Simulation summary

Formula & Symmetry & Theory & Result & lab value \\
\hline
monoclinic Sn$_2$SiGe$_3$ & Cm & DFT (PBEsol) & a-axis lattice constant 13.88 Å; length of lattice vector b 4.191 Å; unit cell dimension c 5.933 Å; mass density 5.141 g/cm³; mean distance to the closest neighbouring atom 2.495 Å; angle β between the conventional lattice vectors a and c 115.2 deg & - \\
hexagonal Na$_6$MnAs$_3$P & P6$_3$mc & DFT (PBE) & a-axis lattice constant 9.367 Å; unit cell dimension c 7.064 Å & - \\
tetragonal CuIn$_2$Bi$_2$ & I4mm & PBE+D3(BJ) & a-axis lattice constant 3.293 Å; unit cell dimension c 22.75 Å; mass density 9.574 g/cm³; mean distance to the closest neighbouring atom 3.048 Å & - \\
A15 V$_3$Sn & - & DFT (PBE) & a-axis lattice constant 4.966 Å; mass density 7.364 g/cm³; mean distance to the closest neighbouring atom 2.556 Å & a = 4.975 Å (diffraction) \\